formula	symmetry	case	functional	remark	result	measured
In$_{2}$AlP$_{2}$As	I$\bar{4}$m2	-	GFN1-xTB (tight binding)	-	elastic constant C44 26.40 GPa; Poisson's ratio (Hill average) 0.345; Vickers hardness (empirical estimate) 3.419 GPa; longitudinal speed of sound in a polycrystal 4.668 km/s; transverse speed of sound in a polycrystal 2.269 km/s; elastic Debye temperature 260.4 K	-
Ga$_{3}$AlSb$_{3}$As	Cm	-	PET-OMAD-S (machine-learned potential)	-	volume 27.2 Å³/atom	-
Eu-Ca-Zn compound EuCa$_{3}$Zn$_{2}$	P4mm	-	DFT-HSE06	-	density of states within about 0.2 eV of the Fermi level 0.564 states/eV per atom; spin polarisation near the Fermi level 17.04 %; shear modulus (Hill average) 15.34 GPa; Young's modulus (Hill average) 37.62 GPa; elastic constant C11 41.22 GPa; elastic constant C12 12.43 GPa	-
Ti$_{2}$GaSb$_{3}$ (titanium gallium antimonide)	P$\bar{4}$m2	-	DFT-r2SCAN	-	volume 20.3 Å³/atom	-
RbAgS (rubidium silver sulfide)	P$\bar{6}$m2	-	B3PW91	-	theoretical smallest direct gap 1.670 eV	-
Cu$_{2}$Ga$_{2}$SeS$_{3}$	C2	-	PET-OMat-S (machine-learned potential)	-	bulk modulus 71 GPa	-
Hf$_{2}$In$_{2}$N (hafnium indium nitride)	R$\bar{3}$m	on the lattice of Ti2In2N	DFT-r2SCAN	without LO-TO splitting	top optical phonon 614 cm-1	-
CsLi$_{2}$P (cesium lithium phosphide)	Pmmn	-	DFT-HSE06	-	theoretical band gap 1.76 eV	-
Ba$_{2}$Mg$_{2}$SeS$_{3}$	Pmm2	+2% uniaxial strain along [001]	DFT-r2SCAN	-	static permittivity 13.2	-
Ru$_{3}$NbN$_{4}$ (ruthenium niobium nitride)	Pm$\bar{3}$m	-	GAM	-	theoretical band gap 0.00 eV	-
Zr2Co2FeNi	C2/m	-	optB86b-vdW	doubtful: it includes the strain energy of another functional's geometry	energy of formation -0.35 eV/atom	-
Li2O	Fm-3m	-	DFT-r2SCAN	-	volume 8.0 Å³/atom	volume 8.23 Å³/atom (diffraction)
RbPSe$_{3}$	Immm	-	DFT-r2SCAN	-	elastic Debye temperature 122.3 K	-
InGa2Al3P6	Pmm2	-	DFT-r2SCAN	-	energy of formation -0.60 eV/atom	-
InSbS3	Cmc21	on the lattice of InAsS3	DD-r2SCANH+SOC	-	theoretical smallest direct gap 1.821 eV	-
NbAs$_{2}$ (niobium arsenide)	C2/m	-	PBEsol+DMFT	-	largest lasting moment of a d shell in the paramagnet 0.032 μB; largest instantaneous moment of a d shell 1.711 μB; mass enhancement of the quasiparticles 1.060	-
LuPtP	P-6m2	-	DFT-HSE06	-	lowest optical phonon at the zone centre (negative if imaginary) 60.47 cm⁻¹	-
Ca$_{2}$SnF$_{8}$ (calcium tin fluoride)	C2/m	-	DFT (LDA)	-	energy of formation -3.52 eV/atom	-
SrSn2Te3	P-3m1	-	DFT (LDA)	-	energy of formation -0.74 eV/atom	-
cubic Pt$_{3}$Al	-	-1.6% biaxial strain in the (110) plane	r2SCAN-L	-	volume 14.8 Å³/atom	-
Ag$_{5}$Si (silver silicide)	P$\bar{6}$2m	-	DFT-r2SCAN	-	lowest optical phonon at the zone centre (negative if imaginary) 69.33 cm⁻¹	-
Sr$_{2}$LaSi$_{6}$ (strontium lanthanum silicide)	P6/mmm	-	DFT-HSE06	-	theoretical band gap 0.00 eV	-
CaPbTe2	P4/mmm	-	DFT-PBEsol	-	hole mass (harmonic mean over directions) 0.121 m_e; shear modulus (Hill average) 24.25 GPa; Young's modulus (Hill average) 61.32 GPa; elastic constant C11 75.80 GPa; elastic constant C12 43.27 GPa	-
L12 TiAl$_{3}$	-	-	DFT-r2SCAN	-	volume 15.5 Å³/atom	-